Calculated properties

LaRbS₂ (space group R3̄m), (101̄0) biaxial strain, ε = +1.2% / rev-vdW-DF2 / calculated VBM–CBM gap: 2.55 eV; vs measured: LaRbS2 (R-3m): band gap 3.84 eV (doped, band edge in photoluminescence excitation)
zirconium orthosilicate (space group No. 187), on the lattice of GeSiO4 / HSE06 / calculated VBM–CBM gap: 6.46 eV; vs measured: unstrained ZrSiO4 (I41/amd): band gap 7.1 eV (estimate from synchrotron-excited luminescence spectra)
CaGa2PbO6 (space group R-3), at 3 GPa / HSE06 / calculated VBM–CBM gap: 3.76 eV
silver hydrogen fluoride (space group No. 166), at 12 GPa / PW91 / calculated VBM–CBM gap: 1.59 eV
La2Ti2O7 (space group Fd-3m), on the lattice of La2Zr2O7 / LAK / calculated VBM–CBM gap: 3.19 eV; vs measured: unstrained La2Ti2O7 (monoclinic perovskite, P21): band gap 3.8 eV
magnesium germanium nitride (space group No. 166), +2% biaxial strain in the (0001) plane / GW (G₀W₀@PBE) / calculated VBM–CBM gap: 3.27 eV; vs measured: MgGeN2 (Pna21): band gap 4.28 eV (film, optical transmittance)
Y$_3$Sc$_2$Ga$_3$N$_8$ (space group No. 8) / r2SCAN+rVV10 / calculated VBM–CBM gap: 1.81 eV
gallium(III) nitride, on the lattice of AlN / HSE06@PBE / calculated VBM–CBM gap: 3.74 eV; vs measured: unstrained GaN (2H, P63mc): band gap 3.44 eV (direct)